| Compound | Symmetry | System | Functional | Remark | Result | expt. |
|---|---|---|---|---|---|---|
| Fe$_{2}$MoB$_{4}$ | Immm, #71 | +1.5% biaxial strain in the (100) plane | DFT-PBE | - | magnetic moment per atom 0.21 μ_B/atom | - |
| In2WO6 | P42/mnm | +2% biaxial strain in the (001) plane | DFT-PBE | - | strain energy 8.529 meV atom⁻¹; avg. in-plane stress (+ = tension) 5.221 GPa | - |
| tetragonal zirconium oxide | - | -1.5% biaxial strain in the (001) plane | DFT-PBEsol | - | V/N 10.8 Å3/atom | unstrained ZrO2 (P42/nmc): volume = 11.16 Å³/atom (diffraction) |
| ZnCdSi$_{2}$O$_{6}$ | R3, #146 | - | DFT-PBEsol | - | enthalpy of formation -2.12 eV/atom | - |
| CuO | - | sheet, +2.4% uniaxial strain in its plane, at right angles to a shortest lattice vector | DFT (LDA) | doubtful | strain energy 5.441 meV atom⁻¹ | - |
| WCrN$_{2}$ | P3m1, #156 | P3m1 order with 6% unlike pairs | DFT-PBE | - | V/N 9.3 Å3/atom | - |
| HfCrN2 | P-6m2 | - | DFT-PBEsol | - | V/N 9.8 Å3/atom | - |
| TiSnO$_{3}$ | Amm2, #38 | at 2.5 GPa | DFT-PBE | - | reciprocal of the direction-averaged inverse hole effective mass 0.442 m_0 | - |